DFT results

The (100) surface of ScWC2 (space group I41/amd) was studied in r2SCAN, where its work function equals 3.37 eV.
Ba2SmSbO6 (space group Fm-3m) was studied in HSE06 (remark: 4f levels left out), where its theoretical least direct gap equals 5.83 eV and its theoretical band gap with spin-orbit coupling equals 5.82 eV.
LuO₁₉Ta₇ (space group No. 188) was studied in HSE06, where its theoretical least direct gap equals 4.87 eV.
When Cu2MnS4Si (Pmn21) is measured, the ordered moment is 4.1 μB (for Mn, give or take 0.1, at 2 K, by neutron diffraction, on a powder). Within r2SCAN, wurtz-stannite Cu₂MnS₄Si is found to have a largest atomic moment of 4.18 μB, a magnetisation of 0.00 T and a lead of parallel spins over the best other order of -5 meV per magnetic atom.
Within r2SCAN, the (20-21) surface of Y3GeN2 (space group P63/mmc) is found to have a surface energy of 1.26 J/m².
AgInSnSe4 (space group I-4) was studied in HSE06 with spin-orbit coupling where it matters, over all directions, where its mean electron mass equals 0.18 electron masses.
Within r2SCAN, Ge₂Hf₅Sb₂ (space group No. 64) is found to have a width of the hyperbolic range of photon energy of 0.00 eV, a chroma C* of 4, a lightness L* of 72, a redness a* of 2, a yellowness b* of 3 and a least plasma energy over polarisations of 1.89 eV.
Within r2SCAN+rVV10, BiO₂Zr₂ (001) (space group No. 139) is found to have a surface energy of 1.17 J/m².
Measurements on GaN (Fm-3m) find a bulk modulus of 208 GPa (rock salt, high-pressure phase, bulk sample, high-pressure X-ray diffraction). rock-salt GaN (space group Fm-3m) was studied in r2SCAN, where its bulk modulus equals 244 GPa.
Within a calculation of effective masses (r2SCAN on HSE06's structure, without spin-orbit coupling), MoO₆Sr₃ (space group No. 14) is found to have a density-of-states mass of the electrons of 1.31 mₑ, a density-of-states mass of the holes of 12.17 mₑ, a mean hole mass of 5.30 mₑ, an electrons' least distance to the next band, among the states near their edge of 0.00 eV, an electron mass in the lightest direction of 0.91 mₑ and an electron mass in the heaviest direction of 2.00 mₑ.
In₂NiY (010) (space group No. 63) (non-spin-polarized) was studied in r2SCAN, where its surface energy equals 1.11 J/m².
Cs₂Cu₂S₄Zr (space group No. 21) was studied in r2SCAN+rVV10, where its lattice thermal conductivity in its best direction at 300 K by the Boltzmann equation in r2SCAN equals 1.61 W/(m K).
Within r2SCAN, GePtZn (space group No. 62) is found to have a volume of 15.9 Å³ per atom.
LaMnNbO₆Sr (space group No. 4) was studied in HSE06, on the structure from r2SCAN, of the electrons alone, at long wavelengths, where its refractive index equals 2.106 and its birefringence equals 0.031.
rocksalt-derived Mg₂N₃Nb (space group No. 12) was studied in HSE06, where its theoretical band gap equals 1.84 eV.
Measurements on Pt0.5Ni0.5 (alloy, Fm-3m) find a formation enthalpy of -9.264 kJ/mol, or -0.09601 eV/atom (298 K, solid solution, from solid Pt and Ni). Within r2SCAN, L10 NiPt (space group No. 123) is found to have an energy of formation of -0.13 eV per atom.
The (010) surface of TmMoO4F (space group P21/c) was studied in r2SCAN+rVV10, where its surface energy equals 0.66 J/m².
Ir₂Nb (114) (space group No. 141) was studied in r2SCAN, where its work function equals 4.73 eV.
O₆SrTeZr (space group No. 149) was studied in r2SCAN with the gap of HSE06, with independent particles, where its film's extinction coefficient k at 248 nm equals 0.01 and its film's refractive index n at 248 nm equals 2.10.
Within r2SCAN+rVV10, GeO₄Sr₂ (space group No. 14) is found to have a volume of 14.7 Å³ per atom.
In experiments on Cd3Mg (P63/mmc), the electron–phonon coupling constant is 0.33 (ordered hcp, approximate, from point-contact EPI function, point-contact spectroscopy). D019 Cd₃Mg (space group No. 194) was studied in linear response in PBEsol, where its electron-phonon coupling λ equals 0.37.
FeRh₄Si₂ (space group No. 166) was studied in r2SCAN (remark: the magnetic order is undecided), where its net moment equals 0.60 μB per atom.
Within r2SCAN, Ag₄Pd₅ (space group No. 139) is found to have a theoretical band gap of 0.00 eV.
Cu6TaNbSe8 (space group F-43m) was studied in HSE06, where its theoretical band gap equals 2.30 eV.
Mg4Pt2GaGe (space group P-6m2) was studied in r2SCAN, where its energy of formation equals -0.67 eV per atom.
Within rev-vdW-DF2, Ga₂HgSe₂ (space group No. 166) is found to have an energy of formation of -0.42 eV per atom.
Within r2SCAN, Hf₄O (space group No. 64) is found to have a bulk modulus of 146 GPa.
CaCd₂O₃ (space group No. 63) was studied in r2SCAN, where its volume equals 15.6 Å³ per atom.
Within r2SCAN, NbS (space group No. 187) is found to have a bulk modulus of 189 GPa.
Within r2SCAN+rVV10, the (001) surface of Cu3SbS3 (space group P212121) is found to have a surface energy of 0.56 J/m².
In₄Sb₃Se (100) (space group No. 139) was studied in r2SCAN+rVV10, where its surface energy equals 0.48 J/m².
CdCu₂S₂SiTe₂ (113) (space group No. 42) was studied in r2SCAN, where its surface energy equals 0.35 J/m².